| crystal | symmetry | case | method | remark | result | measured |
|---|---|---|---|---|---|---|
| Sr$_3$Zr$_2$TiO$_9$ | Cmmm | shear strain of +0.75% between the [010] and [100] directions | DFT (PBEsol) | - | longest Ti–neighbour distance in the first coordination sphere 2.023 Å | - |
| Sr3ZnIrO6 | R-3c | - | DFT (PBEsol) | doubtful | N(E) within ~0.4 eV of E$_F$ 0.347 states/eV per atom; spin polarization near the Fermi level -40.97 % | - |
| SrLuCuS$_3$ | Cmcm | - | DFT (PBE) | - | theoretical electronic band gap 1.28 eV | - |
| rock-salt GaN | Fm-3m | - | SevenNet-0 (machine-learned potential) | - | volume per atom 9.8 Å³/atom | GaN (P63mc): volume 11.52 Å³/atom (diffraction) |
| Sn$_2$S$_3$Se | - | free-standing 2D crystal | rVV10 | doubtful | CBM depth below vacuum 5.64 eV | - |
| NaCl-type CdSe | - | uniaxially strained by +1.2% along [111] | SCAN | - | volume per atom 23.1 Å³/atom | unstrained CdSe (P63mc): volume 28.05 Å³/atom (diffraction) |
| SiTiN$_2$ | R$\bar{3}$m | 15 GPa | DFT (PBEsol) | - | lattice parameter along the a axis 2.722 Å; cell parameter along the c axis 15.15 Å; density ρ 5.328 g/cm3; average nearest-neighbor distance 1.949 Å; average nearest-neighbor distance at the 6-coordinate Si site 1.874 Å | - |
| HfTiI$_8$ | P2 | uniaxially strained by +0.5% along [010] | PBE+D3(BJ) | - | theoretical smallest direct gap 1.100 eV | - |